DFT-r2SCAN gives orthorhombic Ge$_{5}$Se$_{4}$Te (Immm, orthorhombic) a volume of 23.1 Å³/atom.
DFT-r2SCAN gives cubic CaMgScIn (F$\bar{4}$3m, cubic) a volume of 25.3 Å³/atom.
PET-OMat-S (machine-learned potential) gives tetragonal Sr$_{3}$MgIn$_{2}$ (P4/mmm, tetragonal) a volume of 34.8 Å³/atom.
PBEsol+D3 gives trigonal InGaPSb (P3m1, trigonal) a volume of 26.9 Å³/atom.
MACE-MPA-0 (machine-learned potential) gives PtCu6Zn (P4/mmm) a volume of 12.8 Å³/atom.
DFT-HSE06 predicts that hexagonal Ti$_{6}$ZnAs$_{2}$ (P$\bar{6}$2m, hexagonal) has a volume of 15.9 Å³/atom.
As measured, unstrained Ga2O3 (C2/m) has a volume of 10.44 Å³/atom (273 K, diffraction). PET-MAD-S 1.6 (machine-learned potential) predicts that beta-Ga$_{2}$O$_{3}$ (C2/m, monoclinic) ([010] axis strained uniaxially by -2%) has a volume of 10.4 Å³/atom.
optB86b-vdW gives monoclinic PdTeSe (P2$_{1}$/m, monoclinic) a volume of 22.2 Å³/atom.
DFT (LDA) gives tetragonal TiSi$_{3}$C$_{4}$ (P$\bar{4}$m2, tetragonal) a volume of 10.7 Å³/atom.
DFT (LDA) gives LaAgSb (P63/mmc) a volume of 25.0 Å³/atom.
r²SCAN+D3(BJ) gives tetragonal ZnTaNO$_{2}$ (I4/mcm, tetragonal) a volume of 11.3 Å³/atom.
DFT-PBEsol gives wurtzite-kesterite Ag$_{2}$ZnSnS$_{4}$ a volume of 22.3 Å³/atom.